Q: What does MACE-MPA-0 (machine-learned potential) give for Rh6NiPt (Cmmm, no. 65)?
A: The heat of formation is 0.00 eV atom⁻¹.

Q: What does SG4 give for TiNi6Sb (P4/mmm, no. 123)?
A: The V/N is 11.9 Å3/atom.

Task: estimate the r²SCAN result for Pb2Sn2SSe3 (P4mm) (remark: doubtful: the gap is so narrow that the bands may be inverted).
Answer: hole effective mass (harmonic mean over directions) 0.349 mₑ

Task: estimate the GGA-PBEsol result for Na2TiF6 (P-31m).
Answer: total (electronic + ionic) dielectric constant 6.4

Q: What does GGA-PBEsol give for Pb2CuFeO3S (P4/nmm, no. 129)?
A: The ρ is 8.676 g cm⁻³, the average distance from each atom to its closest neighbor is 2.188 angstrom, the lattice parameter a is 3.847 angstrom, the c-axis length is 15.87 angstrom and the first-shell ⟨d⟩ at the Pb site is 2.674 angstrom.

Task: estimate the GGA-PBEsol result for Ga5Sb2AsSe3 (Pmm2, no. 25).
Answer: heat of formation -0.32 eV atom⁻¹

Q: What does PET-MAD-S 1.6 (machine-learned potential) give for BaSb (Fm-3m)?
A: The V/N is 44.0 Å3/atom.

Q: What does HSE06+D3(BJ) give for C9H5N (P-1, no. 2) (at 2 GPa) (remark: doubtful)?
A: The conduction-band effective mass is 2.49 mₑ.

Q: What does PET-OMAD-S (machine-learned potential) give for MoWSi2C4 (P3m1, no. 156) (remark: without LO-TO splitting)?
A: The maximum zone-center phonon frequency (no LO-TO splitting) is 792 cm⁻¹.

Q: What does CAM-B3LYP give for MgVO3 (Cmcm, no. 63)?
A: The maximum local spin moment is 1.004 Bohr magnetons.

Q: What does CHGNet 0.3.0 (machine-learned potential) give for NaNCO (R3m, no. 160) (at 12 GPa) (remark: without LO-TO splitting)?
A: The maximum zone-center phonon frequency (no LO-TO splitting) is 2307 cm⁻¹.

Task: estimate the r²SCAN result for La6GdSe8 (Fm-3m, no. 225).
Answer: spin polarisation in the vicinity of the Fermi level -8.10 %, polycrystalline shear modulus in the Voigt-Reuss-Hill approximation 34.11 GPa, Hill Young's modulus E_H 86.52 GPa, stiffness matrix element C11 150.1 GPa, stiffness matrix element C12 18.37 GPa and stiffness matrix element C44 21.24 GPa

Task: estimate the HSE result for Ir2Mo2Si3Ge (P4mm, no. 99).
Answer: V/N 13.6 Å3/atom

Q: What does r²SCAN give for WCo7 (Fm-3m, no. 225) (cell parameters taken from WCu7)?
A: The magnetization M is 1.44 μB/atom.

As measured, SrCl2 (Fm-3m) has a band gap of 7.5 eV (Cl K and L2).
Task: estimate the evGW0@r2SCAN result for cubic SrCl2.
Answer: calculated lowest direct bandgap 8.607 eV

Task: estimate the GGA-PBEsol result for In3PtAu2 (P4/mmm, no. 123) (cell parameters taken from Mg3PtAu2).
Answer: calculated E_gap 0.00 eV